DFT results

Na₂KAt₃ (P3̄m1) / DFT (LDA) / me*: 0.19 mₑ
CdHg₂S₂Se (Cmc2₁) / PET-OMAD-S (machine-learned potential) / lowest optical phonon frequency at Γ (imaginary shown as negative): 22.85 1/cm / lattice thermal conductivity at 300 K, averaged over x, y and z: 0.750 W/mK / orientation-averaged phonon thermal conductivity at 300 K for isotopically pure material: 0.753 W/mK
Mg₂TaN₃ (Cmc2₁) / DFT (LDA) / ε∞ (isotropic average): 5.265 / polarization-averaged long-wavelength refractive index: 2.295
Ca₃S₂Te (P3̄m1), -0.75% biaxial strain in the (0001) plane / DD-r²SCANH / calculated direct band gap: 3.385 eV
SrMn₂As₂ (I4/mmm), at 0.5 GPa / DFT-PBEsol / cell volume per atom: 19.3 Å3/atom
AlB₂N₃ (I4̄m2), at 3 GPa / PET-MAD-S 1.6 (machine-learned potential) / cell volume per atom: 7.2 Å3/atom
Rb₂La₂SSe₃ (P3m1), on the lattice of Cs2La2SSe3 / DFT-PBEsol / εs: 13.9
Ag₂CO₃ (P2₁/m), -0.75% biaxial strain in the (010) plane / DFT-PBEsol (remark: without LO-TO splitting) / ω_max(Γ): 1497 1/cm
K₂LiAs (R3m) / HSEsol / me*: 0.17 mₑ
YBiO₄ (C2/c) / DFT (r2SCAN) / lowest optical phonon frequency at Γ (imaginary shown as negative): 96.95 1/cm
NiPt (P4/mmm), on the lattice of RuPt / HSEsol / lowest optical phonon frequency at Γ (imaginary shown as negative): 132.5 1/cm
Sn2GeSi (R3m) / optB86b-vdW / electronic DOS in a window of about ±0.2 eV centered on the Fermi energy: 0.103 states/eV per atom
ordered CdS₀.₂Se₀.₈ (I4/mmm) / DFT-PBEsol / calculated VBM–CBM gap: 0.00 eV
Hg₃Sn₂Se₂Te₃ (R3m) / optB88-vdW / electronic DOS in a window of about ±0.2 eV centered on the Fermi energy: 0.334 states/eV per atom
Ag₂ZrTeO₆ (R3) / r²SCAN+D3(BJ)-ATM / cell volume per atom: 13.8 Å3/atom
Sc2CaSnO6 (R3) / DFT-PBEsol / εs: 15.7
Ga₂NAs (P3m1), +0.5% biaxial strain in the (11-20) plane / SevenNet-0 (machine-learned potential) (remark: without LO-TO splitting) / ω_max(Γ): 455 1/cm
Sc₂S₂Te (Immm), +4.5% biaxial strain in the (100) plane / DFT (LDA) / calculated direct band gap: 0.962 eV
Mg4ZnSSeTe3 (Cm) / DFT-PBEsol / E_f: -0.87 eV/atom
NiAs-type BaO (P63/mmc), -2.4% uniaxial strain along [1-100] / DFT (r2SCAN) / cell volume per atom: 20.4 Å3/atom
CsPbCO₃F (P6̄m2), +0.5% biaxial strain in the (0001) plane / DFT-PBEsol / cell volume per atom: 17.9 Å3/atom; vs lab value: unstrained CsPbCO3F (P-6m2): volume = 18.35 Å³/atom (293 K, diffraction)
CaAlGaSe4 (Ama2) / DFT-PBEsol / εs: 12.3
MgZrBi (P4/nmm) / optPBE-vdW / calculated VBM–CBM gap: 0.00 eV
wurtzite GaN (P6₃mc), +2% biaxial strain in the (11-20) plane / DFT-PBEsol / εs: 11.0; vs lab value: unstrained GaN (hexagonal, P63mc): static permittivity = 9 (298 K)